Calculated properties

Pd8Si2S in P-1, neutral Pd vacancy (13-fold site), 33-atom cell, from the pure elements; BLYP (remark: doubtful: it includes the strain energy of another functional's geometry); formation enthalpy: -0.1 eV
AgAuPd6 in No. 123, neutral silver antisite on the gold site, 32-atom cell; r2SCAN+SOC; electronic density of states near the Fermi level (within about 0.4 eV): 1.053 states/eV per atom
ordered ZnS0.25Te0.75 in No. 1; HSE; theoretical largest energy gap near the Fermi level: 1.707 eV; theoretical E_LUMO − E_HOMO: 1.707 eV
ZrTiHfS3Se3 in No. 146; rev-vdW-DF2; E_mix (ref. Hf2ZrS3Se3 and Ti2ZrS3Se3, both R3): 6.772 meV atom⁻¹
Pb2SSe in Cm; r²SCAN; theoretical largest energy gap near the Fermi level: 0.678 eV; theoretical E_LUMO − E_HOMO: 0.678 eV [experiment: PbS0.5Se0.5 (alloy, Fm-3m): band gap = 0.33 eV (300 K)]
(10-10)-oriented RhHfAs surface in No. 189, 11.4 Å film; r2SCAN+D3(BJ)-ATM; theoretical band gap E_g: 0.0 eV
MnSe in No. 166, neutral selenium antisite on the manganese site (7-fold site), 24-atom cell; HSE (remark: not the ground state); total spin magnetic moment of the cell: 51 μ_B; largest local spin magnetic moment μ_spin: 4.564 μ_B
TlAt in Fm-3m, (001) surface, 7.0 Å film; r²SCAN; surface energy γ: 0.1 J m⁻²
MgMnPd6 in I4mm, (100) surface, 7.8 Å film; HSE (remark: doubtful: it includes the strain energy of another functional's geometry); surface energy γ: 1.5 J m⁻²
IrMn3Nb2 in No. 194, neutral manganese vacancy, 36-atom cell; GGA-PBEsol; theoretical E_LUMO − E_HOMO: 0.000 eV
SnSi3S6 in R3; r2SCAN+rVV10; electron band mass: 0.70 m0
A15 PtMo3 in No. 223; GGA-PBEsol; formation energy per atom: -0.1 eV atom⁻¹
CuAl2-type Ta2Ni in I4/mcm; HISS; electronic density of states near the Fermi level (within about 0.4 eV): 0.639 states/eV per atom
(001)-oriented Pt8Nb surface in No. 139, 3.9 Å film; r2SCAN+SOC; work function Φ: 5.5 eV
K5CsH4F2 in No. 12; GGA-PBEsol; ε_∞ (isotropic average): 2.657; directionally averaged long-wavelength refractive index: 1.630
Sr2BaO3 in No. 71; MACE-MPA-0+D3(BJ) (machine-learned potential); frequency of the lowest Γ-point optical mode (negative values denote imaginary frequencies): 81.93 1/cm
PbCuYbSe3 in No. 63, neutral interstitial hydrogen, 36-atom cell; r²SCAN; largest displacement magnitude among host-lattice atoms: 0.703 Å
Zn3Pt8 in No. 12; r²SCAN; electronic density of states near the Fermi level (within about 0.4 eV): 0.744 states/eV per atom
Mg3CaBa2 in No. 123, strontium incorporated on the calcium sublattice, 1 in 4; HSE; energy of substitution: 0.0 eV
(001)-oriented Ni2Pt2CoMn surface in No. 10, 12.7 Å film; HISS; work function Φ: 4.6 eV
CdTe in Pbca, (110) surface, 9.0 Å film; GGA-PBEsol; surface energy γ: 0.3 J m⁻²
ZnRaPF in No. 129; GGA-PBEsol; formation energy per atom: -1.8 eV atom⁻¹
FeTaGe in No. 186; PET-OMat-S (machine-learned potential); average volume per atom: 15 Å³ per atom
YZr2Zn9 in C2/m, Ta substituting for Zr, 1 in 6; r²SCAN; energy of substitution: 0.9 eV
Mg3In2Ga in Cmmm; HSE (remark: doubtful: it includes the strain energy of another functional's geometry); formation energy per atom: -0.1 eV atom⁻¹
ordered Mg0.25Cd0.75Te in No. 25, mercury incorporated on the cadmium sublattice (site 1 of 2), 1 in 12; TPSS; theoretical largest energy gap near the Fermi level: 1.150 eV; theoretical E_LUMO − E_HOMO: 1.150 eV
WMo2Cr in P4mm; GGA-PBEsol; C13: 183.0 GPa; C33: 507.8 GPa; C44: 104.5 GPa; Poisson's ratio (Hill): 0.309; longitudinal wave velocity of the polycrystalline aggregate: 6.079 km s⁻¹; aggregate shear-wave velocity V_S: 3.194 km s⁻¹
KScS2 in R-3m, Cl substituting for S, 1 in 14; HSE; theoretical largest energy gap near the Fermi level: 2.957 eV; theoretical E_LUMO − E_HOMO: 0.000 eV
In2Pt3 in No. 194, iron incorporated on the indium sublattice (site 3 of 3), 1 in 16; PET-OMat-S (machine-learned potential); energy of substitution: 1.5 eV
CdInSbSe in R3m; HSE; formation energy per atom: -0.5 eV atom⁻¹
GaTlF6 in No. 148, neutral gallium vacancy, 32-atom cell; r²SCAN; average outward displacement of the defect's nearest neighbors: -0.025 Å; largest displacement magnitude among host-lattice atoms: 0.777 Å
Cu2SrSiS4 in No. 121; GGA-PBEsol (remark: without LO-TO splitting); highest phonon wavenumber at q = 0 (without LO–TO splitting): 515 1/cm